hybrid DFT (HSE06) predicts that C3MoW2 [Cm] has a cell volume per atom of 10.2 A^3/atom.
PET-OMat-S+D3(BJ) (machine-learned potential) gives O4ScTa [C2/c] (-3.6% equibiaxial strain in (001)) a cell volume per atom of 10.7 A^3/atom.
DFT-LDA gives Sc2CdGa [Fm-3m] a cell volume per atom of 18.9 A^3/atom.
Measurements on unstrained MoTe2 (P63/mmc) find a volume of 24.96 Å³/atom (diffraction). rev-vdW-DF2 predicts that hexagonal MoTe2 (+0.75% [1-100] uniaxial strain) has a cell volume per atom of 25.7 A^3/atom.
hybrid DFT (HSE06) predicts that Nb2W3C2N3 [P-6m2] has a cell volume per atom of 10.4 A^3/atom.
DFT (r2SCAN) predicts that Cu2Eu3Mg2P4 [P-3m1] has a cell volume per atom of 20.6 A^3/atom.
PET-OMAD-S (machine-learned potential) gives AgIn2Sn2 [Fmm2] a cell volume per atom of 23.7 A^3/atom.
DFT (PBEsol) gives Ca2PF [Pmmn] a cell volume per atom of 20.7 A^3/atom.